Simulation summary

Formula & Space group & Case & Theory & Remark & Result & expt. \\
\hline
TaFeCo4 & F-43m & - & PET-OMat-S (machine-learned potential) & - & bulk elastic modulus 184 GPa & - \\
HfNb$_{2}$In intermetallic & No. 123 & - & PET-OMat-S (machine-learned potential) & - & softest optical mode frequency at q = 0 (negative if unstable) 113.7 cm^-1 & - \\
CsAsCl$_{6}$ & No. 216 & - & DFT (PBEsol) & - & mean atomic volume 33.3 Å^3/atom & - \\
Pb$_{4}$CdS$_{2}$Se$_{3}$ & No. 166 & keeping the Pb$_{4}$MgS$_{2}$Se$_{3}$ lattice & PET-OMat-S (machine-learned potential) & - & stiffness matrix element C44 28.85 GPa; VRH Poisson's ratio 0.332; isotropic aggregate V$_{P}$ 3.308 km s⁻¹; v$_{t}$ (polycrystal) 1.659 km s⁻¹; Θ$_{D}$ (elastic) 184.7 K & - \\
Hf4MnPd3 & P4/mmm & - & HISS & - & calculated band gap E$_{g}$ 0.00 eV & - \\
sodium silver hafnium sulfide (NaAg$_{3}$HfS$_{4}$) & No. 215 & - & MS0 & - & calculated band gap E$_{g}$ 1.67 eV & - \\
In$_{2}$Al$_{5}$Sb$_{6}$As & No. 160 & -1.5% isotropic strain within the (0001) plane & PET-MAD-S 1.6 (machine-learned potential) & - & elastic strain energy 4.268 meV/atom; mean biaxial stress (tension positive) -1.575 GPa & - \\
cubic perovskite KNbO$_{3}$ & - & uniaxial strain ε = -1% along [001] & DFT (PBEsol) & - & median photon energy of the optical transitions 5.130 eV; elastic strain energy 1.666 meV/atom; tension-positive uniaxial stress -4.100 GPa & - \\
Sn$_{2}$Pt$_{2}$S$_{6}$TeSe & No. 1 & - & rVV10 & - & formation energy from the elements -0.45 eV atom⁻¹ & - \\
GdPd$_{2}$In$_{3}$ intermetallic & No. 191 & - & r2SCAN meta-GGA & - & mean atomic volume 21.4 Å^3/atom & - \\
TiOsFeAl & F-43m & +3.6% biaxial strain in the (001) plane, other dimensions held & HSE12s & - & D(E) averaged from about 0.2 eV below to about 0.2 eV above E$_{F}$ 0.209 states/eV per atom; near-E$_{F}$ spin polarization 94.62 %; maximum atom-resolved spin moment 3.407 μ_B & - \\
TiRhCo$_{2}$ intermetallic & No. 123 & - & mBEEF & doubtful: a missing or small moment may come from starting with too little spin, or none & formation energy from the elements -0.36 eV atom⁻¹ & - \\
C$_{4}$H$_{6}$Cl$_{10}$Ge$_{4}$ & No. 2 & uniaxial strain ε = +0.5% along [010] & HISS & - & calculated band gap E$_{g}$ 5.96 eV & - \\
orthorhombic Pb4SSeTe2 & Imma & Imma order with 62% unlike pairs & GFN1-xTB (tight binding) & - & G$_{VRH}$ 47.06 GPa; Hill Young's modulus E$_{H}$ 121.5 GPa; ω$_{max}$(Γ) of the simulation cell 220.3 cm^-1; relative energy E$_{rel}$ (reference: Cmmm ordering) -19.15 meV/atom; VRH Poisson's ratio 0.291; isotropic aggregate V$_{P}$ 4.209 km s⁻¹ & - \\
FeCu$_{3}$ intermetallic & No. 63 & - & r2SCAN meta-GGA & - & D(E) averaged from about 0.4 eV below to about 0.4 eV above E$_{F}$ 0.614 states/eV per atom; maximum atom-resolved spin moment 3.105 μ_B & - \\
Hf2ZrTiSi4 & Pm & - & BLYP & - & calculated band gap E$_{g}$ 0.00 eV & - \\
VTa$_{8}$ intermetallic & No. 139 & keeping the VMo$_{8}$ lattice & DFT-LDA & - & D(E) averaged from about 0.2 eV below to about 0.2 eV above E$_{F}$ 1.147 states/eV per atom & - \\
zirconium silver germanide (ZrAgGe) & No. 139 & - & r2SCAN meta-GGA & - & formation energy from the elements -0.53 eV atom⁻¹ & - \\
NaEuAg$_{2}$Cu$_{2}$Ge$_{4}$ & No. 21 & - & DFT (PBEsol) & - & calculated band gap E$_{g}$ 0.00 eV & - \\
AlAuB4 & P6/mmm & - & DFT (PBEsol) & doubtful: the cell is unstable against strain in DFT & stiffness matrix element C11 467.4 GPa; stiffness matrix element C12 131.4 GPa; stiffness matrix element C13 75.32 GPa; stiffness matrix element C33 300.1 GPa; stiffness matrix element C44 -1243 GPa & - \\
Sc$_{2}$AuAl intermetallic & No. 123 & - & DFT (PBEsol) & without LO-TO splitting & highest optical phonon frequency at Γ 263 cm^-1 & - \\
VMnCoPd & Pmmm & - & r2SCAN meta-GGA & doubtful & mean atomic volume 13.4 Å^3/atom & - \\
tantalum antimonide (Ta$_{5}$Sb) & No. 189 & - & r2SCAN meta-GGA & - & D(E) averaged from about 0.2 eV below to about 0.2 eV above E$_{F}$ 0.919 states/eV per atom; structural energy difference relative to the P2/m form 248.3 meV/atom & - \\
Mn3NbAg8 & P3m1 & at 10 GPa & DFT (PBEsol) & - & mean atomic volume 16.2 Å^3/atom & - \\
mercury zinc sulfide (Hg$_{2}$Zn$_{5}$S$_{7}$) & No. 119 & ε$_{biax}$ = -3% in the (001) plane, all other strains zero & DD-PBE0 & - & calculated band gap E$_{g}$ 1.88 eV & - \\
Ag$_{3}$TeSe$_{4}$ & No. 65 & - & PET-OMat-S (machine-learned potential) & doubtful: the cells may differ in a second way, such as a distortion that only some of them made, so their differences needn't come from the stated change & mean atomic volume 22.6 Å^3/atom & - \\
vacancy-ordered double perovskite Rb$_{2}$SeBr$_{6}$ & - & - & DFT-LDA & - & m$_{e}$* 0.42 m₀ & - \\
indium aluminum nitride (InAlN$_{2}$) & No. 29 & - & PET-MAD-S 1.6 (machine-learned potential) & - & mean atomic volume 12.7 Å^3/atom & - \\
Sr$_{2}$PbB$_{3}$P$_{3}$O$_{15}$ & No. 5 & - & HSEsol & - & calculated minimum direct band gap 6.723 eV & - \\
PtSn$_{4}$ intermetallic & No. 152 & - & optB88-vdW & - & calculated band gap E$_{g}$ 0.00 eV & PtSn4 (orthorhombic PtSn4 type, Ccce): band gap = 0 eV (metallic, no gap) \\
AgSn intermetallic & No. 65 & - & MS1 & doubtful & D(E) averaged from about 0.2 eV below to about 0.2 eV above E$_{F}$ 0.421 states/eV per atom & - \\
CaMgHg$_{2}$Zn$_{3}$S$_{7}$ & No. 8 & at a pressure of 2 GPa & SCAN+rVV10 & - & calculated band gap E$_{g}$ 1.71 eV & - \\